DFT results

With DFT (r2SCAN), we obtain for Al2PSb (space group P4/mmm) a ΔEf of 0.0 eV per atom. Calculations on PbMn2SeTe2 (space group Imm2) with MACE-MPA-0 (machine-learned potential) yield a ΔEf of -0.2 eV per atom. With DFT (PBEsol), we obtain for Zn6SSe4Te (space group P3m1) a volume of 23 A^3/atom. With PBE+D4, we obtain for Mg4As2O9 (space group P-3c1) an electron effective mass of 0.37 m0. Calculations on LaLuAl2O6 (space group I-42m) (+2.4% uniaxial strain along [001]) with HSE06@PBE yield a theoretical band-gap energy of 5.4 eV. With DFT (r2SCAN), we obtain for Ca3PbF8 (space group P4/mmm) (shear strain of +3.6% between the [110] and [001] directions) a hole effective mass mh* harmonically averaged over directions of 3.112 m0, a strain-induced change in total energy of 1.806 meV/atom and a shearing stress of 1.123 GPa. With hybrid DFT (HSE06), we obtain for zinc-blende aluminum phosphide a theoretical min. direct gap of 3.997 eV. In the lab, it shows a smallest direct gap of 3.62 eV (zincblende, 298 K). With optB88-vdW, we obtain for Hg8SSe3Te4 (space group C2/m) a near-Fermi-level density of states (DOS, window half-width ≈ 0.4 eV) of 0.490 states/eV per atom. With PBE+U, we obtain for Zn2SeTe (space group P3m1) an electron effective mass of 0.10 m0. Calculations on SrZn2Sb2 (space group P-3m1) with DFT (r2SCAN) yield a volume of 27 A^3/atom. Experimentally, it has a volume of 27.06 Å³/atom (diffraction). With MACE-MPA-0 (machine-learned potential), we obtain for Sr2TiLaO6 (space group Fm-3m) a softest optical mode frequency at q = 0 (negative if unstable) of -192.0 1/cm. Calculations on Hf5Al2C3 (space group R-3m) with DFT (PBE) (remark: doubtful: it includes the strain energy of another functional's geometry) yield a ΔEf of -0.8 eV per atom.